r2SCAN0 gives Au2 Mg1 Se4 Si1 (I-42m) a V/N of 24.3 Å³/atom.
PBEsol predicts that Cu4 Pb1 S4 Se2 Si1 (Cm) (-1.2% biaxial strain parallel to (001)) has a V/N of 19.5 Å³/atom.
r2SCAN+rVV10 gives TiPt2S3Se3 (R3) a V/N of 21.0 Å³/atom.
r2SCAN gives Ge4 Ni3 Pt3 (Cm) (pressure: 10 GPa) a V/N of 13.8 Å³/atom.
PET-OMAD-S (machine-learned potential) gives As1 Cd6 Cs3 P5 Rb3 (P31m) (uniaxial strain ε = -1.5% along [1-100]) a V/N of 30.8 Å³/atom.
PET-OMat-S (machine-learned potential) gives Au3 Fe2 Ir4 (C2/m) a V/N of 15.1 Å³/atom.
PET-MAD-S 1.6 (machine-learned potential) predicts that Al2 As1 Ga1 P2 (P3m1) has a V/N of 21.3 Å³/atom.
r2SCAN0 gives Br1 Cd1 Cl2 Rb1 (P4/mmm) a V/N of 29.8 Å³/atom.
EAM (force field) gives Fe1 Ni6 W1 (P4/mmm) (pressure: 5 GPa) a V/N of 11.1 Å³/atom.
PBEsol gives Ag1 Cd1 S4 Tl1 Zn1 (Aem2) a V/N of 23.3 Å³/atom.
PBEsol predicts that Co1 Ni2 Si4 Zr1 (Pmm2) has a V/N of 12.7 Å³/atom.
r2SCAN gives Mo2 O8 V1 W1 (P2/m) a V/N of 10.7 Å³/atom.
HSE06+D3 predicts that Br1 I1 (Cmcm) (-2% biaxial strain parallel to (001)) has a V/N of 40.9 Å³/atom.
PBEsol gives Al8 Ta1 (I4/mmm) a V/N of 16.1 Å³/atom.
r2SCAN-L predicts that AlB2-type hafnium diboride (P6/mmm) (uniaxial strain ε = +3% along [1-100]) has a V/N of 10.1 Å³/atom. When unstrained HfB2 (P6/mmm) is measured, the volume is 9.90 Å³/atom (diffraction).
HSE06+D3(BJ) predicts that C23H11F5Te2S2 (P-1) has a V/N of 12.4 Å³/atom.
PBEsol+SOC predicts that F8 Na2 U1 (I4/mmm) (+3.6% biaxial strain parallel to (001)) has a V/N of 15.7 Å³/atom.
PBEsol predicts that Sr2PtNiO6 (R-3) has a V/N of 11.6 Å³/atom.
PBEsol predicts that CoNiSi (Pnma) (at 5 GPa) has a V/N of 10.2 Å³/atom.
HSE06 gives Cs3RbSe2 (P-4m2) a V/N of 48.8 Å³/atom.
PBEsol gives Co5 Ni2 Pd1 (R3m) (pressure: 10 GPa) a V/N of 10.6 Å³/atom.
TPSS gives Mg3 O1 Se2 (Immm) a V/N of 16.9 Å³/atom.
GFN1-xTB (tight binding) gives C1 Si5 (P2/m) (-2.25% biaxial strain parallel to (001)) a V/N of 17.3 Å³/atom.
PBEsol gives Ba2 Co3 O2 Sb2 (I4/mmm) a V/N of 18.8 Å³/atom.